How well do first-principles methods describe BaEr2S4 (Pnma)?

Volume
- calculated, r2SCAN: 25.2 Å³/atom
- experiment: 24.88 Å³/atom (100 K, diffraction)